Formula, Symmetry, Case, experiment, Method, Remark, Result
Ga3Al2N4P, "R3m, no. 160", -1.2% [0001] uniaxial strain, -, MS-B86bl, -, density of states within about 0.2 eV of the Fermi level 0.058 states/eV per atom
AuPd4Sb, "R-3m, no. 166", -, -, r²SCAN+SOC, -, density of states within about 0.2 eV of the Fermi level 0.386 states/eV per atom
TiMoCo6, "P-6m2, no. 187", -2% biaxial strain parallel to (0001), -, PBEsol, -, "density of states within about 0.2 eV of the Fermi level 0.884 states/eV per atom; energy relative to the unstrained cell 17.26 meV/atom; mean in-plane stress, positive in tension -12.55 GPa"
TiRu5Al4, P4/mmm, at 5 GPa, -, HSE06, -, density of states within about 0.2 eV of the Fermi level 0.423 states/eV per atom
MnGa4, "Im-3m, no. 229", shear strain of +1.5% between the [110] and [001] directions, "unstrained MnGa4 (cubic PtHg4 type, Im-3m): ordered moment 0.8 μB (for Mn, 1.5 K, neutron powder diffraction)", r2SCAN, not the ground state, density of states within about 0.2 eV of the Fermi level 0.281 states/eV per atom; spin polarisation near the Fermi level 68.26 %; largest spin moment on one atom 1.146 μB; energy relative to the unstrained cell 0.858 meV/atom; shear stress 1.077 GPa
Pd3Au3In2, "Pmmm, no. 47", -, -, LDA, "doubtful: the k-mesh, or the interpolation on it, may be too coarse", density of states within about 0.2 eV of the Fermi level 0.380 states/eV per atom
Ca2Ni2O5, P4/mmm, +2.4% biaxial strain in the (110) plane, -, SG4, -, "density of states within about 0.2 eV of the Fermi level 0.606 states/eV per atom; energy relative to the unstrained cell 9.817 meV/atom; mean in-plane stress, positive in tension 6.097 GPa"
W2IrPtNi2, P4mm, -, -, HLE17, doubtful, density of states within about 0.2 eV of the Fermi level 0.919 states/eV per atom
Co6PtNi, Pmm2, -, -, LDA, -, density of states within about 0.2 eV of the Fermi level 0.986 states/eV per atom; spin polarisation near the Fermi level -62.25 %; largest spin moment on one atom 1.667 μB
anti-CdI2-type Ti2O, -, -, -, mBEEF, -, density of states within about 0.2 eV of the Fermi level 0.317 states/eV per atom; mean Fermi velocity 4.291 10⁵ m/s
AgCu2Sb4, R-3m, -, -, PBEsol, doubtful, density of states within about 0.2 eV of the Fermi level 0.479 states/eV per atom
Ba4NiP, "P2/m, no. 10", keeping the Ba4PtP lattice, -, r2SCAN, -, density of states within about 0.2 eV of the Fermi level 0.646 states/eV per atom
Pd3In, "Fm-3m, no. 225", keeping the Pd3Al lattice, -, SCAN+rVV10, -, density of states within about 0.2 eV of the Fermi level 0.344 states/eV per atom; mean Fermi velocity 7.660 10⁵ m/s
Co3PtNi4, "Cm, no. 8", -, -, HSE06, -, density of states within about 0.2 eV of the Fermi level 0.218 states/eV per atom; spin polarisation near the Fermi level -7.70 %; largest spin moment on one atom 2.198 μB
Rh3Pt2Ni, "P3m1, no. 156", -, -, LDA, not the ground state, density of states within about 0.2 eV of the Fermi level 1.994 states/eV per atom; spin polarisation near the Fermi level -4.88 %; largest spin moment on one atom 0.670 μB
AgCu, "P4/mmm, no. 123", -2.25% axial strain along [110] at fixed cross-section, -, OFR2, -, "density of states within about 0.2 eV of the Fermi level 0.277 states/eV per atom; mean Fermi velocity 10.17 10⁵ m/s; energy relative to the unstrained cell 4.199 meV/atom; uniaxial stress, positive in tension -3.994 GPa"